Calculated properties

PBEsol run on tetragonal GaScY2N4 (P4mm), on the lattice of Y2ScInN4 (remark: without LO-TO splitting) finished: highest optical phonon frequency at Γ = 650 cm-1
PBE run on monoclinic SnSi7 (Cm) finished: mean atomic volume = 22.1 Å³ per atom
revPBE run on LiNbO3-type magnesium metasilicate, -1.6% uniaxial strain along [1-100] finished: mean atomic volume = 8.7 Å³ per atom [experimental value: unstrained MgSiO3 (Pbca): volume = 10.40 Å³/atom (diffraction)]
PBE+U run on monoclinic V2Rb4O7 (C2/m) finished: mean atomic volume = 20.5 Å³ per atom
PBEsol run on zinc-blende CdS (F-43m) finished: bulk modulus = 62 GPa [experimental value: CdS (P63mc): bulk modulus = 62 GPa]
MACE-MPA-0 (machine-learned potential) run on rhombohedral ZrAl2BaO6 (R32), at 2 GPa finished: mean atomic volume = 11.1 Å³ per atom
PBE+D3(BJ) run on WNbSe4 (P-6m2) finished: mean atomic volume = 20.4 Å³ per atom
MACE-MPA-0 (machine-learned potential) run on rhombohedral InScO3 (R32), R32 order with 12% unlike pairs finished: mean atomic volume = 12.6 Å³ per atom
PBE run on β-HgS (F-43m) finished: longitudinal wave velocity of the polycrystalline aggregate = 3.156 km/s, aggregate shear-wave velocity VS = 1.484 km/s, θD^el = 165.7 K [experimental value: HgS (cinnabar, P3121): longitudinal speed of sound = 2.4 km/s, transverse speed of sound = 1.27 km/s; HgS (phase not stated): Debye temperature = 152 K (calorimetric, extrapolated to 0 K)]
PBE+U run on hexagonal NiPt6Gd3C2 (P63/mmc) finished: maximum atom-resolved spin moment = 6.990 Bohr magnetons
PW91 run on rock salt barium monoxide finished: calculated direct band gap = 1.945 eV [experimental value: smallest direct gap = 3.98 eV (NaCl type, single crystal, 2 K, direct gap at X point)]
r2SCAN run on trigonal MoSnS4 (P3m1), on the lattice of SnMoSe4 (remark: doubtful) finished: D(E) averaged from about 0.2 eV below to about 0.2 eV above EF = 0.361 states/eV per atom
RPBE run on GeSi7C8 (P3m1) finished: hole effective mass mh* harmonically averaged over directions = 0.610 m₀
RPBE run on trigonal CuMnTe2 (P-3m1) finished: formation energy from the elements = -0.10 eV per atom
PBE0@PBE run on InAlP2 (P3m1), on the lattice of GaAlP2 finished: calculated direct band gap = 3.431 eV [experimental value: Al0.5In0.5P (alloy, F-43m): smallest direct gap = 2.61 eV (film, 6e+17 carriers per cm³, p-type cladding layer in laser structure, photoreflectance)]
PBE+D3(BJ) run on trigonal platinum(IV) sulfide (P-3m1), +1.6% uniaxial strain along [1-100] finished: cell length a = 3.618 Å, lattice constant c = 4.626 Å, crystal density = 8.291 g cm⁻³, ⟨dNN⟩ = 2.393 Å, minimum first-shell coordination distance d_min of Pt = 2.393 Å, largest Pt–ligand distance in the first coordination shell = 2.405 Å [experimental value: unstrained PtS2 (Cd(OH)2 type, P-3m1): a = 3.543, c = 5.039 Å (293 K, X-ray powder diffraction); unstrained PtS2 (P-3m1): density = 7.66 g/cm³ (298 K)]
r2SCAN run on HfSiO4 (P-3m1) finished: mean atomic volume = 22.2 Å³ per atom [experimental value: HfSiO4 (I41/amd): volume = 10.73 Å³/atom (diffraction)]
SevenNet-0 (machine-learned potential) run on orthorhombic V3NbO8 (Pmmm), +3% shear strain between [100] and [010] finished: ΔE vs. the undeformed cell = 0.610 meV atom⁻¹, shear stress σs = 0.794 GPa
PBE run on orthorhombic NbTi2HfN4 (Pmm2), at 1.5 GPa finished: largest Nb–ligand distance in the first coordination shell = 2.271 Å, volume change = -0.544 %
GFN1-xTB (tight binding) run on Al5P3As2 (I-4m2) finished: elastic stiffness coefficient c44 = 45.02 GPa, Poisson's ratio νH in the Hill approximation = 0.286, Vickers hardness predicted by an empirical model = 5.192 GPa, longitudinal wave velocity of the polycrystalline aggregate = 6.266 km/s, aggregate shear-wave velocity VS = 3.430 km/s, θD^el = 409.8 K
EAM (force field) run on Co2CuAl2 (R-3m), -1.2% biaxial strain in the (0001) plane finished: mean atomic volume = 13.1 Å³ per atom
r2SCAN+D3(BJ) run on monoclinic MoW3S2Te6 (Pm), -3.6% uniaxial strain along [100] finished: cell length a = 6.031 Å, b-axis lattice constant = 3.432 Å, lattice constant c = 13.93 Å, crystal density = 8.510 g cm⁻³, ⟨dNN⟩ = 2.577 Å, minimum first-shell coordination distance d_min of W = 2.400 Å
PW91 run on hexagonal InTiZrN (P-6m2), -2.25% biaxial strain in the (0001) plane, other dimensions held finished: D(E) averaged from about 0.2 eV below to about 0.2 eV above EF = 0.454 states/eV per atom
r2SCAN run on AgNiSn2 (P-3m1) (remark: doubtful: it includes the strain energy of another functional's geometry) finished: formation energy from the elements = -0.07 eV per atom